TiSnPb₂O₆ [Pmm2, orthorhombic] / GGA-PBE / average volume per atom: 14.8 A^3/atom
PtLu₂Li [Fm3̄m, cubic], -0.8% uniaxial strain along [001] / SevenNet-l3i5 (machine-learned potential) / average volume per atom: 20.4 A^3/atom
GeSi₂O₆ [C222, orthorhombic] / MACE-MPA-0 (machine-learned potential) / average volume per atom: 14.8 A^3/atom
W2Mo5N7 [P-6m2] / PET-OMat-S (machine-learned potential) / average volume per atom: 10.2 A^3/atom
ReMoTa₂S₈ [Cm, monoclinic], +2.4% biaxial strain in the (100) plane / PBE+D3(BJ) / average volume per atom: 18.4 A^3/atom
elpasolite LuNaCs₂Cl₆ [Fm3̄m, cubic] / PET-MAD-S 1.6 (machine-learned potential) / average volume per atom: 30.1 A^3/atom
Zr2InN [P63/mmc] / MACE-MPA-0 (machine-learned potential) / average volume per atom: 17.5 A^3/atom
CoPt₃GeSi₃ [Pm, monoclinic], -0.5% biaxial strain in the (001) plane / PET-OMat-S (machine-learned potential) / average volume per atom: 14.7 A^3/atom
TiSiN2O [P21], +1.5% biaxial strain in the (001) plane / r2SCAN meta-GGA / average volume per atom: 14.3 A^3/atom
NbWO5 [I4mm] / GGA-PBEsol / average volume per atom: 18.4 A^3/atom
WS₃ [P4/nmm, tetragonal] / SevenNet-l3i5+D3(BJ) (machine-learned potential) (remark: doubtful: it relaxed to a cell whose proportions differ from the given one's by over 8%) / average volume per atom: 29.8 A^3/atom
h-BN, -4.5% biaxial strain in the (0001) plane / rev-vdW-DF2 / average volume per atom: 8.1 A^3/atom; vs observed: unstrained BN (P63/mmc): volume = 9.04 Å³/atom (diffraction)
AuInSb₂ [R3m, rhombohedral] / GGA-PBE / average volume per atom: 33.9 A^3/atom
BiCuSCl₂ [Cmcm, orthorhombic], -3% uniaxial strain along [010] / MACE-MPA-0 (machine-learned potential) / average volume per atom: 22.5 A^3/atom; vs observed: unstrained BiCuSCl2 (Cmcm): volume = 21.81 Å³/atom (diffraction)
zinc-blende CdSe [F-43m] / GGA-PBE / average volume per atom: 29.8 A^3/atom; vs observed: CdSe (P63mc): volume = 28.05 Å³/atom (diffraction)
Ba3B2As4 [P212121] / GGA-PBEsol / average volume per atom: 30.2 A^3/atom
Ta₃SbS₁₀ [P4mm, tetragonal] / GGA-PBEsol / average volume per atom: 37.4 A^3/atom
Li₃Fe₃Se₄ [Cm, monoclinic], -4.5% biaxial strain in the (001) plane / SevenNet-l3i5 (machine-learned potential) (remark: doubtful: it relaxed to a cell whose proportions differ from the given one's by over 8%) / average volume per atom: 19.0 A^3/atom
SiC [Imm2, orthorhombic], -4.5% biaxial strain in the (001) plane / GFN1-xTB (tight binding) / average volume per atom: 11.1 A^3/atom; vs observed: unstrained SiC (24-layer polytype, R3m): volume = 10.37 Å³/atom (diffraction)
Al₅PtNi [R3m, rhombohedral] / EAM (force field) (remark: doubtful: it relaxed to a cell whose proportions differ from the given one's by over 8%) / average volume per atom: 15.4 A^3/atom
Ta2S5 [I4/mmm] / DFT-LDA / average volume per atom: 32.7 A^3/atom
theta-Al2O3 [C2/m], +1.2% uniaxial strain along [001] / GGA-PBEsol / average volume per atom: 9.5 A^3/atom; vs observed: unstrained Al2O3 (C2/m): volume = 9.37 Å³/atom (diffraction)
wurtzite-derived ZnSiN₂, +3% uniaxial strain along [010] / GGA-PBE / average volume per atom: 10.7 A^3/atom
AlAgSSe [Cc, monoclinic], -1.5% biaxial strain in the (010) plane / MACE-MPA-0 (machine-learned potential) / average volume per atom: 23.3 A^3/atom